When Ca2Pd4SiGeBi2 (Amm2) is calculated with PBEsol (remark: without LO-TO splitting), the top zone-centre optical mode is 327 1/cm.

When AlB2 (P6/mmm) (+1% uniaxial strain along [0001], other dimensions held) is calculated with LDA (remark: without LO-TO splitting), the top zone-centre optical mode is 1006 1/cm. Measurements on unstrained AlB2 (hexagonal AlB2-type, P6/mmm) find a highest zone-centre phonon of 980 cm⁻¹ (Raman scattering).

When gallium antimonide-I (biaxially strained by +2% in the (001) plane, cell otherwise fixed) is calculated with PBEsol (remark: without LO-TO splitting), the top zone-centre optical mode is 209 1/cm. In the lab, unstrained GaSb (zinc blende, F-43m) shows a highest zone-centre phonon of 225.6 cm⁻¹ (Raman scattering).

We ran PET-OMat-S (machine-learned potential) on Sn6SSe4Te (P3m1) (remark: without LO-TO splitting) and found that its top zone-centre optical mode is 198 1/cm.